Relaxed structures from a DFT study of interstitial B in Nb2O5 (C2/c)

They can include metastable forms and reference structures, such as a clean host or a free molecule. Learned potentials proposed many of the starting structures, and made any amorphous part.

A periodic cell (BNb20O50, charge +3), relaxed in r2SCAN with forces of up to 0.82 eV/Å left:
71
Lattice="6.3972 -7.3394 0.0298 -7.8231 -2.4465 5.3619 -4.9713 -7.3394 -5.4214" pbc="T T T"
O -5.264 -6.939 -4.052
Nb -3.461 -6.163 -4.135
Nb -0.602 -13.582 -4.018
Nb -3.586 -10.823 -3.907
O -1.735 -15.091 -3.395
O -1.73 -10.183 -3.409
O 2.132 -11.973 -2.994
O -4.351 -9.418 -2.909
O -7.159 -10.082 -2.593
O -0.719 -12.536 -2.522
O -0.698 -7.644 -2.537
O -3.263 -11.842 -1.997
O 3.174 -9.458 -2.017
O -3.212 -6.983 -2.039
O -6.015 -12.754 -1.354
Nb 2.175 -11.038 -1.441
Nb -7.766 -8.534 -1.398
Nb -1.386 -6.107 -1.366
Nb 2.196 -6.083 -1.417
Nb -1.368 -10.979 -1.349
O 0.404 -10.26 -1.344
Nb -4.211 -8.435 -1.282
O -6.016 -7.771 -1.341
O 0.392 -5.399 -1.345
Nb -4.216 -13.351 -1.236
O -8.831 -11.899 -0.756
O -2.443 -14.346 -0.732
O -2.443 -9.445 -0.724
O -2.436 -4.562 -0.72
O 3.877 -7.019 -0.633
O -4.956 -15.039 -0.328
O -4.961 -5.225 -0.284
O -4.975 -10.077 -0.23
O 1.434 -2.824 -0.214
O -7.814 -9.54 0.129
O -7.972 -14.461 0.153
O -1.411 -11.988 0.175
O 1.345 -7.438 0.152
O -1.413 -7.084 0.181
O -1.426 -2.215 0.176
O -3.937 -12.622 0.634
O -10.332 -10.204 0.618
O -3.949 -2.905 0.603
O -3.933 -7.715 0.675
O 2.2 -5.392 0.882
B 1.391 -6.473 1.184
O -6.727 -11.829 1.291
Nb -8.48 -11.063 1.287
Nb -4.958 -11.045 1.3
O -0.345 -9.394 1.332
Nb -2.141 -8.611 1.348
Nb -8.463 -6.186 1.313
Nb -4.948 -6.103 1.3
Nb -2.066 -3.794 1.324
O -6.705 -6.916 1.351
O -0.31 -4.477 1.398
Nb 1.463 -8.963 1.518
O -9.547 -7.723 1.923
O -3.181 -10.147 1.994
O -3.145 -5.301 1.999
O 0.785 -6.844 2.33
O -5.661 -4.584 2.449
O -5.742 -9.566 2.479
O -8.526 -5.184 2.833
O -2.119 -7.646 2.886
O -4.657 -7.004 3.348
O -4.724 -2.069 3.381
Nb -2.882 -11.015 4.035
Nb -2.852 -6.104 4.048
O -1.084 -10.287 4.056
Nb -5.74 -3.737 4.08

A periodic cell (BNb20O50, charge +3), relaxed in HSE06 with forces of up to 0.21 eV/Å left:
71
Lattice="6.3972 -7.3394 0.0298 -7.8231 -2.4465 5.3619 -4.9713 -7.3394 -5.4214" pbc="T T T"
Nb -0.707 -13.573 -4.215
Nb -3.515 -11.059 -4.069
O -5.334 -6.773 -4.125
Nb -3.486 -6.109 -4.104
O -1.725 -14.99 -3.473
O -1.682 -10.171 -3.379
O 2.195 -11.96 -2.851
O -4.206 -9.516 -2.834
O -7.082 -9.967 -2.65
O -0.764 -7.595 -2.591
O -0.448 -12.792 -2.272
O -3.142 -11.917 -2.08
O 3.137 -9.433 -2.057
O -3.242 -7.01 -2.041
Nb -4.213 -13.411 -1.406
O -6.014 -12.754 -1.385
Nb -1.435 -10.935 -1.361
Nb 2.202 -10.929 -1.386
O 0.365 -10.36 -1.363
Nb -7.939 -8.579 -1.433
Nb -4.164 -8.551 -1.363
O -6.033 -7.527 -1.404
B -6.036 -6.109 -1.392
Nb -1.468 -6.092 -1.364
O 0.332 -5.431 -1.355
Nb 2.093 -6.093 -1.33
O -8.83 -11.877 -0.752
O -2.433 -14.335 -0.715
O -2.449 -9.416 -0.704
O -2.534 -4.585 -0.692
O 3.982 -6.979 -0.636
O -5.233 -5.464 -0.476
O -4.914 -14.934 -0.195
O -4.998 -9.954 -0.173
O 1.452 -7.616 -0.162
O 1.493 -2.709 -0.127
O -7.863 -14.367 0.114
O -1.474 -11.938 0.114
O -7.829 -9.488 0.061
O -1.47 -7.06 0.118
O -1.5 -2.197 0.054
O -3.953 -12.522 0.637
O -10.321 -10.103 0.619
O -4.004 -2.832 0.636
O -3.953 -7.638 0.704
O 2.471 -5.226 0.704
O -6.753 -11.631 1.287
Nb -8.568 -11.045 1.305
Nb -4.969 -11.007 1.293
O -0.365 -9.216 1.34
Nb 1.423 -8.608 1.321
O -6.739 -6.755 1.336
Nb -8.585 -6.125 1.276
O -0.354 -4.309 1.331
Nb -2.155 -3.685 1.314
Nb -2.156 -8.564 1.366
Nb -4.959 -6.215 1.462
O -9.558 -7.654 1.939
O -3.169 -10.088 1.993
O -3.186 -5.192 1.967
O -5.651 -4.581 2.503
O -5.659 -9.508 2.556
O 0.762 -7.073 2.552
O -2.171 -7.574 2.844
O -8.576 -5.146 2.767
O -4.697 -6.983 3.302
O -4.643 -2.085 3.358
Nb -2.833 -10.987 3.977
O -1.061 -10.339 4.049
Nb -2.82 -6.048 4.041
Nb -5.669 -3.667 4.037

A periodic cell (BNb20O50, charge +2, net moment 1 μB), relaxed in HSE06 with forces of up to 0.28 eV/Å left:
71
Lattice="6.3972 -7.3394 0.0298 -7.8231 -2.4465 5.3619 -4.9713 -7.3394 -5.4214" pbc="T T T"
O -5.339 -6.806 -4.057
Nb -3.541 -6.183 -4.09
Nb -0.725 -13.495 -4.023
Nb -3.534 -11.133 -3.919
O -1.746 -15.012 -3.399
O -1.763 -10.114 -3.423
O -4.22 -9.51 -2.87
O 2.157 -12.001 -2.822
O -7.165 -10.053 -2.608
O -0.687 -7.553 -2.605
O -0.745 -12.498 -2.547
O -3.274 -11.91 -2.083
O 3.258 -9.516 -2.044
O -3.226 -7.018 -2.007
Nb -4.291 -13.473 -1.362
O -6.067 -12.808 -1.378
Nb 2.165 -11.012 -1.352
Nb -7.817 -8.539 -1.415
O -6.033 -7.91 -1.361
Nb -1.552 -6.155 -1.398
O 0.372 -5.114 -1.36
Nb -1.398 -10.987 -1.339
O 0.376 -10.33 -1.346
Nb -4.253 -8.591 -1.328
Nb 2.247 -6.142 -1.323
B 0.372 -3.697 -1.335
O -2.469 -14.366 -0.734
O -8.924 -11.947 -0.709
O -2.439 -9.476 -0.71
O 3.952 -7.007 -0.672
O -2.426 -4.578 -0.696
O 1.184 -3.05 -0.424
O -4.968 -14.998 -0.191
O -4.91 -5.159 -0.176
O -4.92 -10.077 -0.143
O 1.4 -7.54 -0.14
O -7.909 -9.556 0.048
O -7.867 -14.435 0.092
O -1.47 -11.976 0.135
O -1.43 -7.078 0.093
O -1.473 -2.17 0.137
O -3.991 -12.604 0.643
O -10.408 -10.206 0.616
O -3.903 -7.71 0.651
O 2.443 -5.223 0.746
O -3.953 -2.763 0.651
Nb -8.542 -6.277 1.183
O -6.76 -11.683 1.315
Nb -8.549 -11.05 1.295
Nb -4.936 -11.115 1.327
O -0.357 -9.223 1.313
Nb -2.182 -8.632 1.335
Nb 1.419 -8.59 1.332
O -6.678 -6.805 1.28
Nb -4.937 -6.157 1.309
Nb -2.197 -3.706 1.335
O -0.342 -4.329 1.377
O -9.609 -7.703 1.927
O -3.111 -10.216 2.013
O -3.13 -5.231 2.001
O -5.61 -4.635 2.529
O -5.639 -9.546 2.571
O 0.717 -7.089 2.567
O -2.192 -7.636 2.808
O -8.266 -5.479 3.149
O -4.695 -2.111 3.314
O -4.66 -7.036 3.358
Nb -2.85 -10.993 4.031
O -1.06 -10.389 4.041
Nb -2.887 -6.117 4.033
Nb -5.616 -3.607 3.989

A periodic cell (BNb20O50, charge +2, net moment 1 μB), relaxed in HSE06 with forces of up to 0.25 eV/Å left:
71
Lattice="6.3972 -7.3394 0.0298 -7.8231 -2.4465 5.3619 -4.9713 -7.3394 -5.4214" pbc="T T T"
Nb -0.721 -13.585 -4.187
Nb -3.511 -11.083 -4.072
O -5.252 -6.774 -4.118
Nb -3.514 -6.129 -4.092
O -1.783 -15.008 -3.445
O -1.686 -10.183 -3.388
O 2.213 -11.941 -2.844
O -4.213 -9.515 -2.83
O -7.084 -9.967 -2.643
O -0.764 -7.604 -2.59
O -0.442 -12.785 -2.224
O -3.139 -11.931 -2.081
O 3.13 -9.418 -2.055
O -3.234 -7.003 -2.046
Nb -4.234 -13.429 -1.388
O -6.021 -12.746 -1.384
Nb -1.426 -10.962 -1.367
Nb 2.207 -10.916 -1.383
O 0.365 -10.357 -1.361
Nb -7.949 -8.571 -1.433
Nb -4.151 -8.557 -1.363
O -6.025 -7.529 -1.397
B -6.026 -6.112 -1.376
Nb -1.459 -6.083 -1.369
O 0.332 -5.436 -1.355
Nb 2.108 -6.101 -1.34
O -2.423 -14.332 -0.703
O -8.835 -11.889 -0.748
O -2.448 -9.42 -0.711
O 3.929 -6.992 -0.711
O -2.526 -4.575 -0.689
O -5.212 -5.464 -0.465
O -4.907 -14.913 -0.184
O -4.999 -9.956 -0.179
O 1.43 -7.626 -0.168
O 1.478 -2.706 -0.121
O -7.866 -14.388 0.099
O -1.472 -11.921 0.13
O -7.826 -9.491 0.059
O -1.473 -7.063 0.112
O -1.511 -2.184 0.069
O -3.951 -12.517 0.644
O -10.301 -10.125 0.615
O -4.011 -2.833 0.64
O -3.957 -7.638 0.707
O 2.41 -5.232 0.667
O -6.754 -11.637 1.277
Nb -8.578 -11.046 1.299
Nb -4.977 -11.004 1.293
Nb 1.429 -8.599 1.323
O -6.739 -6.741 1.338
Nb -8.596 -6.12 1.3
O -0.363 -4.313 1.337
Nb -2.151 -3.679 1.316
O -0.368 -9.221 1.353
Nb -2.15 -8.57 1.357
Nb -4.96 -6.206 1.463
O -3.172 -10.085 1.984
O -9.526 -7.645 1.966
O -3.191 -5.188 1.958
O -5.678 -9.502 2.528
O -5.649 -4.584 2.514
O 0.732 -7.078 2.562
O -2.172 -7.572 2.833
O -8.589 -5.128 2.777
O -4.698 -6.984 3.301
O -4.65 -2.093 3.377
Nb -2.846 -10.953 3.998
Nb -2.824 -6.062 4.045
O -1.062 -10.323 4.053
Nb -5.68 -3.667 4.055

A periodic cell (BNb20O50, charge +1), relaxed in HSE06 with forces of up to 0.23 eV/Å left:
71
Lattice="6.3972 -7.3394 0.0298 -7.8231 -2.4465 5.3619 -4.9713 -7.3394 -5.4214" pbc="T T T"
Nb -0.672 -13.555 -4.23
Nb -3.491 -11.079 -4.063
O -5.318 -6.802 -4.137
Nb -3.492 -6.103 -4.072
O -1.753 -14.988 -3.465
O -1.677 -10.174 -3.391
O 2.191 -11.956 -2.839
O -4.206 -9.516 -2.832
O -7.078 -9.954 -2.646
O -0.748 -7.607 -2.595
O -0.447 -12.775 -2.254
O -3.123 -11.916 -2.086
O 3.124 -9.43 -2.056
O -3.223 -6.999 -2.047
Nb -7.929 -8.576 -1.462
Nb -4.212 -13.426 -1.38
O -6.012 -12.793 -1.364
Nb -1.431 -10.946 -1.373
Nb 2.196 -10.929 -1.359
O 0.37 -10.346 -1.36
Nb -4.171 -8.565 -1.35
O -6.029 -7.51 -1.403
B -6.037 -6.097 -1.38
Nb -1.476 -6.093 -1.381
O 0.319 -5.412 -1.372
Nb 2.079 -6.088 -1.341
O -8.837 -11.882 -0.753
O -2.419 -14.321 -0.708
O -2.438 -9.408 -0.72
O 3.949 -6.99 -0.652
O -2.532 -4.576 -0.686
O -5.233 -5.453 -0.47
O -4.901 -14.933 -0.182
O -4.991 -9.954 -0.185
O 1.439 -7.614 -0.161
O 1.483 -2.712 -0.116
O -7.836 -9.486 0.05
O -7.893 -14.391 0.096
O -1.475 -11.913 0.123
O -1.46 -7.06 0.108
O -1.491 -2.199 0.06
O -3.963 -12.518 0.64
O -10.314 -10.123 0.622
O -4.012 -2.826 0.64
O -3.94 -7.638 0.696
O 2.424 -5.256 0.667
O -6.753 -11.635 1.252
Nb -8.579 -11.028 1.278
Nb -4.986 -11.007 1.303
O -0.359 -9.216 1.345
Nb -2.149 -8.569 1.347
Nb 1.441 -8.59 1.333
O -6.762 -6.745 1.334
Nb -8.577 -6.123 1.273
Nb -2.132 -3.687 1.309
O -0.342 -4.318 1.353
Nb -4.955 -6.221 1.493
O -9.547 -7.669 1.947
O -3.163 -10.082 1.987
O -3.166 -5.171 1.96
O -5.659 -9.522 2.534
O -5.64 -4.599 2.525
O 0.746 -7.074 2.562
O -2.165 -7.573 2.823
O -8.577 -5.126 2.768
O -4.68 -7.009 3.355
O -4.648 -2.091 3.363
Nb -2.848 -10.982 3.977
Nb -2.843 -6.046 4.001
O -1.064 -10.34 4.051
Nb -5.68 -3.656 4.057

A periodic cell (BNb20O50, charge +1, net moment 2 μB), relaxed in HSE06 with forces of up to 0.10 eV/Å left:
71
Lattice="6.3972 -7.3394 0.0298 -7.8231 -2.4465 5.3619 -4.9713 -7.3394 -5.4214" pbc="T T T"
Nb -0.707 -13.585 -4.201
Nb -3.505 -11.084 -4.07
O -5.253 -6.772 -4.107
Nb -3.503 -6.12 -4.086
O -1.787 -15.009 -3.443
O -1.684 -10.18 -3.394
O 2.207 -11.929 -2.854
O -4.202 -9.513 -2.827
O -7.07 -9.947 -2.637
O -0.754 -7.607 -2.589
O -0.469 -12.792 -2.24
O -3.141 -11.927 -2.086
O 3.112 -9.423 -2.056
O -3.226 -7.003 -2.044
Nb -4.241 -13.425 -1.389
O -6.023 -12.755 -1.385
Nb -1.428 -10.968 -1.373
Nb 2.196 -10.931 -1.374
O 0.362 -10.353 -1.373
Nb -7.948 -8.571 -1.443
Nb -4.148 -8.552 -1.353
O -6.031 -7.528 -1.402
B -6.035 -6.115 -1.393
Nb -1.452 -6.078 -1.373
Nb 2.128 -6.07 -1.361
O 0.338 -5.425 -1.367
O -2.436 -14.328 -0.708
O -8.835 -11.885 -0.737
O -2.44 -9.421 -0.727
O 3.938 -7.001 -0.713
O -2.529 -4.584 -0.677
O -5.219 -5.449 -0.514
O -4.91 -14.923 -0.191
O -5.004 -9.942 -0.182
O 1.446 -7.617 -0.171
O 1.475 -2.706 -0.119
O -7.853 -14.386 0.12
O -1.489 -11.904 0.13
O -7.833 -9.486 0.055
O -1.435 -7.064 0.103
O -1.508 -2.189 0.061
O -3.979 -12.504 0.628
O -10.3 -10.124 0.623
O -4.012 -2.837 0.644
O -3.897 -7.642 0.672
O 2.412 -5.233 0.67
O -6.757 -11.632 1.263
Nb -8.578 -11.043 1.295
Nb -4.977 -11.006 1.287
O -0.359 -9.218 1.343
Nb 1.437 -8.592 1.311
O -6.815 -6.743 1.323
Nb -8.566 -6.141 1.289
O -0.353 -4.311 1.342
Nb -2.151 -3.691 1.333
Nb -2.148 -8.565 1.359
Nb -4.948 -6.213 1.43
O -3.167 -10.084 1.974
O -9.551 -7.666 1.968
O -3.124 -5.176 2.005
O -5.666 -9.494 2.518
O -5.643 -4.601 2.524
O 0.727 -7.073 2.558
O -2.153 -7.581 2.838
O -8.597 -5.119 2.772
O -4.647 -6.995 3.375
O -4.648 -2.095 3.374
Nb -2.84 -10.972 3.985
Nb -2.843 -6.065 4.048
Nb -5.683 -3.675 4.045
O -1.058 -10.323 4.052

A periodic cell (BNb20O50, charge -1), relaxed in HSE06 with forces of up to 0.17 eV/Å left:
71
Lattice="6.3972 -7.3394 0.0298 -7.8231 -2.4465 5.3619 -4.9713 -7.3394 -5.4214" pbc="T T T"
Nb -0.772 -13.454 -4.111
Nb -3.507 -11.069 -4.051
O -5.537 -7.217 -4.105
Nb -3.498 -6.184 -3.789
B -4.611 -8.024 -3.47
O -1.794 -14.999 -3.395
O -1.795 -10.093 -3.398
O -4.415 -9.324 -3.115
O 2.1 -12.028 -2.737
O -7.125 -9.992 -2.655
O -0.73 -12.51 -2.614
O -0.685 -7.568 -2.578
O -3.256 -11.855 -2.047
O 3.145 -9.448 -2.023
O -3.028 -6.88 -1.874
Nb -1.57 -10.997 -1.395
O 0.315 -10.349 -1.403
Nb -7.812 -8.527 -1.42
Nb 2.208 -6.116 -1.384
O 0.461 -5.389 -1.351
O -6.047 -12.791 -1.34
Nb 2.076 -10.917 -1.304
O -6.068 -7.825 -1.29
Nb -1.34 -6.012 -1.268
Nb -4.322 -13.63 -1.223
Nb -4.224 -8.345 -1.241
O -2.426 -14.343 -0.685
O -8.807 -11.947 -0.733
O -2.419 -9.396 -0.728
O 3.942 -7.027 -0.72
O -2.406 -4.533 -0.664
O -4.913 -10.032 -0.216
O -4.945 -15.025 -0.127
O 1.459 -7.621 -0.149
O -4.933 -5.113 -0.109
O 1.477 -2.763 -0.124
O -7.813 -14.489 0.081
O -1.474 -11.955 0.104
O -7.816 -9.532 0.064
O -1.466 -2.202 0.069
O -1.346 -7.038 0.186
O -10.245 -10.178 0.568
O -3.949 -12.58 0.656
O -3.911 -7.592 0.663
O 2.432 -5.266 0.691
O -3.959 -2.773 0.654
O -6.737 -11.672 1.272
Nb -8.545 -10.992 1.302
Nb -4.955 -11.033 1.261
Nb -2.119 -8.6 1.321
O -6.738 -6.772 1.318
Nb -8.54 -6.171 1.283
O -0.365 -4.338 1.349
Nb -2.146 -3.713 1.315
O -0.346 -9.245 1.353
Nb 1.457 -8.563 1.367
Nb -4.974 -6.075 1.392
O -3.148 -10.11 1.956
O -9.486 -7.673 1.991
O -3.116 -5.219 2.035
O -5.647 -9.518 2.478
O 0.725 -7.1 2.599
O -5.608 -4.633 2.592
O -2.146 -7.61 2.804
O -8.561 -5.143 2.754
O -4.629 -7.026 3.352
O -4.662 -2.124 3.361
Nb -2.875 -11.009 3.98
O -1.06 -10.367 4.047
Nb -2.847 -6.083 4.021
Nb -5.652 -3.593 4.1

A periodic cell (BNb20O50, net moment 1 μB), relaxed in HSE06 with forces of up to 0.15 eV/Å left:
71
Lattice="6.3972 -7.3394 0.0298 -7.8231 -2.4465 5.3619 -4.9713 -7.3394 -5.4214" pbc="T T T"
O -5.451 -7.145 -4.199
Nb -0.828 -13.462 -4.107
Nb -3.532 -11.066 -4.051
Nb -3.448 -6.141 -3.817
B -4.681 -8.005 -3.49
O -1.751 -15.009 -3.405
O -1.808 -10.084 -3.383
O -4.465 -9.285 -3.158
O 2.102 -12.069 -2.741
O -0.738 -12.52 -2.618
O -7.142 -10.008 -2.641
O -0.673 -7.575 -2.564
O -3.255 -11.849 -2.05
O 3.135 -9.476 -2.021
O -3.011 -6.909 -1.866
O -6.046 -12.796 -1.352
Nb -1.563 -10.987 -1.393
O 0.328 -10.363 -1.411
Nb -7.815 -8.536 -1.393
Nb 2.208 -6.121 -1.399
Nb 2.088 -10.919 -1.307
O -6.056 -7.843 -1.326
O 0.462 -5.394 -1.337
Nb -4.312 -13.599 -1.244
Nb -4.2 -8.331 -1.234
Nb -1.335 -6.018 -1.248
O -2.412 -14.342 -0.688
O -8.815 -11.941 -0.714
O -2.424 -9.403 -0.724
O 3.929 -7.032 -0.73
O -2.405 -4.537 -0.662
O -4.916 -10.035 -0.232
O -4.921 -15.004 -0.133
O 1.462 -7.622 -0.141
O -4.928 -5.126 -0.11
O 1.479 -2.758 -0.118
O -7.805 -14.493 0.087
O -1.473 -11.951 0.103
O -7.825 -9.529 0.086
O -1.473 -2.196 0.078
O -1.348 -7.041 0.206
O -10.286 -10.156 0.611
O -3.965 -2.784 0.648
O -3.947 -12.573 0.651
O -3.915 -7.612 0.675
O 2.44 -5.256 0.692
Nb -4.952 -11.024 1.247
O -6.74 -11.674 1.28
Nb -8.541 -11.005 1.329
O -0.343 -9.258 1.347
Nb -2.122 -8.601 1.34
O -6.736 -6.771 1.321
Nb -8.53 -6.152 1.279
Nb -2.16 -3.715 1.326
Nb 1.439 -8.576 1.36
Nb -4.968 -6.081 1.389
O -0.366 -4.341 1.355
O -3.159 -10.116 1.959
O -9.491 -7.665 1.995
O -3.128 -5.222 2.034
O -5.653 -9.52 2.464
O 0.757 -7.101 2.592
O -5.617 -4.632 2.596
O -2.144 -7.62 2.817
O -8.567 -5.144 2.756
O -4.626 -7.026 3.357
O -4.659 -2.122 3.367
Nb -2.866 -11.006 3.99
O -1.059 -10.373 4.036
Nb -2.853 -6.086 4.046
Nb -5.649 -3.596 4.088

A periodic cell (BNb20O50, charge +3), relaxed in DD-RSH-CAM with forces of up to 0.26 eV/Å left:
71
Lattice="6.3972 -7.3394 0.0298 -7.8231 -2.4465 5.3619 -4.9713 -7.3394 -5.4214" pbc="T T T"
Nb -0.704 -13.57 -4.216
O 1.067 -14.077 -4.1
Nb -3.514 -11.052 -4.058
Nb -3.482 -6.102 -4.099
O -1.724 -14.98 -3.472
O -1.679 -10.162 -3.371
O 2.205 -11.972 -2.834
O -4.193 -9.524 -2.808
O -7.104 -9.959 -2.671
O -0.778 -7.585 -2.614
O -0.445 -12.807 -2.27
O -3.137 -11.924 -2.084
O 3.135 -9.447 -2.064
O -3.239 -7.02 -2.046
Nb -4.21 -13.418 -1.398
O -6.014 -12.791 -1.387
Nb -1.433 -10.941 -1.363
Nb 2.202 -10.937 -1.386
O 0.365 -10.395 -1.363
Nb -7.947 -8.58 -1.441
Nb -4.156 -8.553 -1.353
O -6.031 -7.538 -1.406
B -6.035 -6.123 -1.393
Nb -1.472 -6.098 -1.373
O 0.331 -5.469 -1.354
Nb 2.093 -6.098 -1.323
O -2.437 -14.343 -0.71
O -8.828 -11.886 -0.748
O -2.447 -9.427 -0.698
O -2.539 -4.593 -0.689
O 3.984 -6.989 -0.622
O -5.236 -5.479 -0.477
O -4.899 -14.923 -0.175
O -4.98 -9.941 -0.15
O 1.467 -7.606 -0.141
O 1.514 -2.7 -0.101
O -7.84 -9.494 0.036
O -1.519 -2.207 0.033
O -7.881 -14.379 0.085
O -1.485 -11.948 0.097
O -1.488 -7.067 0.095
O -3.953 -12.508 0.632
O -10.318 -10.092 0.612
O -4.007 -2.825 0.629
O -3.953 -7.629 0.704
O 2.476 -5.215 0.706
O -6.752 -11.591 1.286
Nb -8.569 -11.036 1.298
Nb -4.966 -10.998 1.302
O -0.364 -9.175 1.341
Nb 1.426 -8.601 1.327
O -6.745 -6.721 1.338
Nb -8.588 -6.117 1.271
O -0.354 -4.271 1.332
Nb -2.157 -3.677 1.305
Nb -2.16 -8.557 1.358
Nb -4.965 -6.21 1.463
O -9.56 -7.642 1.942
O -3.167 -10.077 2.001
O -3.192 -5.183 1.961
O -5.635 -4.593 2.529
O -5.641 -9.517 2.582
O 0.78 -7.079 2.573
O -8.594 -5.138 2.748
O -2.187 -7.563 2.821
O -4.702 -6.992 3.288
O -4.643 -2.092 3.353
Nb -2.836 -10.994 3.971
O -1.061 -10.382 4.05
Nb -2.82 -6.053 4.031
Nb -5.665 -3.673 4.048

A periodic cell (BNb20O50, charge +2, net moment 1 μB), relaxed in DD-RSH-CAM with forces of up to 0.22 eV/Å left:
71
Lattice="6.3972 -7.3394 0.0298 -7.8231 -2.4465 5.3619 -4.9713 -7.3394 -5.4214" pbc="T T T"
O -5.341 -6.763 -4.057
Nb -3.539 -6.179 -4.082
Nb -0.73 -13.487 -4.03
Nb -3.534 -11.124 -3.92
O -1.744 -15 -3.392
O -1.768 -10.103 -3.43
O -4.205 -9.519 -2.85
O 2.171 -12.007 -2.8
O -0.761 -12.487 -2.57
O -7.181 -10.045 -2.624
O -0.707 -7.542 -2.627
O -3.279 -11.919 -2.099
O 3.263 -9.524 -2.049
O -3.226 -7.024 -2.01
Nb -4.281 -13.479 -1.351
O -6.064 -12.852 -1.377
Nb -7.822 -8.543 -1.423
O -6.033 -7.954 -1.36
Nb -1.56 -6.158 -1.405
O 0.374 -5.125 -1.362
Nb -1.403 -10.992 -1.349
Nb 2.17 -11.019 -1.342
O 0.375 -10.37 -1.345
Nb -4.246 -8.6 -1.323
Nb 2.255 -6.144 -1.313
B 0.37 -3.714 -1.335
O -2.464 -14.375 -0.722
O -8.929 -11.957 -0.707
O -2.436 -9.485 -0.707
O 3.952 -7.015 -0.668
O -2.427 -4.587 -0.689
O 1.18 -3.07 -0.424
O -4.951 -14.991 -0.168
O -4.892 -5.151 -0.157
O -4.9 -10.067 -0.117
O 1.414 -7.526 -0.12
O -7.927 -9.566 0.025
O -7.885 -14.443 0.068
O -1.485 -11.981 0.112
O -1.44 -7.083 0.071
O -1.488 -2.173 0.127
O -3.988 -12.591 0.642
O -10.415 -10.197 0.61
O -3.902 -7.699 0.644
O -3.953 -2.75 0.65
O 2.442 -5.211 0.743
Nb -8.542 -6.272 1.188
O -6.759 -11.644 1.316
Nb -4.93 -11.111 1.337
Nb -8.555 -11.044 1.286
O -0.355 -9.183 1.311
Nb -2.183 -8.626 1.325
Nb 1.424 -8.579 1.335
O -6.673 -6.77 1.276
Nb -4.936 -6.153 1.315
Nb -2.201 -3.698 1.332
O -0.345 -4.291 1.38
O -9.612 -7.693 1.931
O -3.108 -10.203 2.022
O -3.133 -5.218 2.005
O -5.6 -4.644 2.545
O -5.626 -9.554 2.595
O 0.737 -7.099 2.592
O -2.203 -7.627 2.783
O -8.267 -5.493 3.154
O -4.655 -7.048 3.349
O -4.7 -2.126 3.307
Nb -2.853 -11.004 4.032
Nb -2.892 -6.123 4.021
Nb -5.614 -3.619 3.992
O -7.457 -3.088 4.01

A periodic cell (BNb20O50, charge +2, net moment 1 μB), relaxed in DD-RSH-CAM with forces of up to 0.27 eV/Å left:
71
Lattice="6.3972 -7.3394 0.0298 -7.8231 -2.4465 5.3619 -4.9713 -7.3394 -5.4214" pbc="T T T"
Nb -0.723 -13.579 -4.181
Nb -3.509 -11.077 -4.062
O -5.244 -6.74 -4.124
Nb -3.511 -6.123 -4.088
O -1.786 -15 -3.439
O -1.684 -10.173 -3.38
O 2.223 -11.952 -2.826
O -4.202 -9.52 -2.804
O -7.106 -9.959 -2.665
O -0.778 -7.595 -2.614
O -0.442 -12.797 -2.217
O -3.134 -11.938 -2.085
O 3.128 -9.432 -2.062
O -3.229 -7.013 -2.052
Nb -4.231 -13.435 -1.381
O -6.022 -12.782 -1.384
Nb -1.424 -10.969 -1.37
Nb 2.207 -10.924 -1.382
O 0.366 -10.391 -1.36
Nb -7.956 -8.573 -1.441
Nb -4.144 -8.558 -1.354
O -6.023 -7.537 -1.399
B -6.026 -6.123 -1.373
Nb -1.46 -6.088 -1.377
O 0.334 -5.479 -1.355
Nb 2.114 -6.108 -1.33
O -2.426 -14.34 -0.699
O -8.835 -11.899 -0.744
O -2.446 -9.429 -0.706
O 3.934 -7.003 -0.702
O -2.53 -4.583 -0.687
O -5.214 -5.479 -0.465
O -4.889 -14.903 -0.164
O -4.982 -9.944 -0.158
O 1.449 -7.618 -0.146
O 1.497 -2.696 -0.095
O -7.837 -9.498 0.035
O -1.529 -2.193 0.048
O -7.882 -14.397 0.073
O -1.485 -11.928 0.113
O -1.49 -7.07 0.089
O -3.952 -12.504 0.638
O -10.297 -10.114 0.608
O -4.013 -2.825 0.633
O -3.956 -7.629 0.706
O 2.409 -5.219 0.665
O -6.752 -11.598 1.276
Nb -8.577 -11.039 1.291
Nb -4.974 -10.994 1.3
Nb 1.432 -8.592 1.33
O -6.743 -6.708 1.339
Nb -8.598 -6.113 1.293
O -0.363 -4.275 1.337
Nb -2.154 -3.672 1.307
O -0.368 -9.18 1.354
Nb -2.153 -8.561 1.351
Nb -4.964 -6.202 1.463
O -3.171 -10.074 1.989
O -9.527 -7.631 1.972
O -3.197 -5.178 1.951
O -5.633 -4.596 2.539
O -5.659 -9.511 2.553
O 0.747 -7.084 2.583
O -2.187 -7.561 2.812
O -8.604 -5.12 2.757
O -4.702 -6.994 3.288
O -4.651 -2.1 3.373
Nb -2.85 -10.96 3.99
Nb -2.826 -6.068 4.039
O -1.064 -10.367 4.053
Nb -5.678 -3.674 4.064
